crystal & symmetry & case & theory & remark & computed band gap [eV] & measured \\
\hline
Ta2NbCrP4 & Pmm2 & 1 + 1 superlattice & r2SCAN & - & 0.00 & - \\
Pb$_{2}$SSe$_{2}$Sn$_{2}$Te & P4/mmm & 3 + 3 superlattice & PBE & - & 0.00 & - \\
Ga2AsP & P-4m2 & 4 + 4 superlattice & HSE06@PBE & - & 1.84 & Ga2AsP (alloy, F-43m): band gap 2.0 eV (300 K) \\
Ge2S3Se & P3m1 & - & PBE0 & doubtful: the step to a band edge, which was taken from another method's bands, may not hold here & 0.87 & - \\
Bi$_{2}$SeTe$_{2}$ & - & free-standing 2D crystal, two layers, turned 180°, Te over Bi & LDA & - & 0.45 & - \\
FeMnO$_{8}$S$_{2}$ & Amm2 & 2 + 2 superlattice & PBE+U & - & 2.62 & - \\
Ge$_{4}$SSe$_{2}$Te & Pm & - & GW (G₀W₀@PBE) & - & 0.87 & - \\
BiSbTe$_{3}$ & - & free-standing 2D crystal, two layers, turned 180°, Te over Te & HSE06@PBE & - & 1.00 & - \\